Simulation summary

Compound & Symmetry & Method & Volume [Å³/atom] & expt. \\
\hline
TiCoSi & P-62m, #189 & DFT (PBEsol) & 12.6 & - \\
zincblende mercury(II) telluride & - & DFT (PBE) & 36.7 & volume = 34.01 Å³/atom (diffraction) \\
full-Heusler Ni$_2$MnSn & - & PET-OMat-S (machine-learned potential) & 13.8 & volume = 13.91 Å³/atom (diffraction) \\
Ga$_3$AlAs$_2$P$_2$ & Cm, #8 & r2SCAN+D3(BJ)-ATM & 21.3 & - \\
AgCu2Sn & P-6m2 & DFT (PBEsol) & 17.3 & - \\
Al$_4$AsPSb$_2$ & Cm, #8 & MACE-MPA-0 (machine-learned potential) & 25.5 & - \\
ordered W$_{0.6}$Mo$_{0.4}$ & C2/m, #12 & PET-OMat-S (machine-learned potential) & 16.0 & - \\
Ca$_2$PbSnO$_6$ & C2/m, #12 & SevenNet-0+D3(BJ) (machine-learned potential) & 13.5 & - \\
TiMo & Cmmm & r2SCAN meta-GGA & 15.9 & - \\
CdZnNb$_2$O$_7$ & C2, #5 & PET-OMat-S (machine-learned potential) & 15.2 & - \\
InGaAl₄N₆ & Cm & MACE-MPA-0 (machine-learned potential) & 11.6 & - \\
TaS2 & R-3m & PBE+D3(BJ) & 19.0 & TaS2 (Fmm2): volume = 35.06 Å³/atom (diffraction) \\